We ran DFT-r2SCAN on Sc substituting for Y in YIrGa (Pnma) (1 in 8) and found that its energy of substitution is 0.1 eV.
When rutile vanadium dioxide (P42/mnm) is calculated with DFT-r2SCAN, the volume is 10 Å³ per atom. Experimentally, VO2 (P42/mnm) has a volume of 9.77 Å³/atom (diffraction).
When Ti3NSe (Cmcm) is calculated with SevenNet-0 (machine-learned potential), the Voigt–Reuss–Hill shear modulus is 49.70 GPa, the E_Hill is 130.1 GPa, the Poisson's ratio (Hill) is 0.309, the aggregate compressional wave velocity V_P is 5.617 km s⁻¹, the transverse wave speed c_T in a polycrystalline solid is 2.955 km s⁻¹ and the elastic Debye temperature θ_D is 410.1 K.
We ran DFT-r2SCAN on In_Pd in Co3Pt2Pd2Ni (P-4m2) (1 in every 8 substituted) and found that its energy of substitution is -0.1 eV.